Simulation summary

We ran r²SCAN+D3(BJ) on triclinic C12H12Br4CuN2 (P-1) (at 4 GPa) and found that its atomic volume is 10.3 A^3/atom. In the lab, C12H12Br4CuN2 (P-1) at ambient pressure shows a volume of 12.62 Å³/atom (120 K, diffraction).
When monoclinic MoAs2 (molybdenum diarsenide) (C2/m) is calculated with r²SCAN, the atomic volume is 17.0 A^3/atom. As measured, MoAs2 (C2) has a volume of 16.77 Å³/atom (diffraction).